DFT results

compound; space group; theory; mean atomic volume [Å3/atom]; expt.
Ti2Nb2MoNi; P4mm, tetragonal; SOGGA; 15.3; -
NiCu6; C2/m; MACE-MPA-0 (machine-learned potential); 11.9; -
ordered Ga0.8Al0.2Sb; I-4m2, tetragonal; HSE06; 29.0; -
Cs2TeO2F4; C2/m; PBEsol; 19.3; -
LiLaGe2; Pnma, orthorhombic; r²SCAN; 21.6; volume = 21.35 Å³/atom (200 K, diffraction)
Sr2Ni6Sn; C2/m, monoclinic; PBEsol; 16.3; -
Sn3SiGe; Imma; PET-OMAD-S (machine-learned potential); 28.9; -
ordered ZnTe0.25Se0.75; R-3m, rhombohedral; rVV10; 25.1; -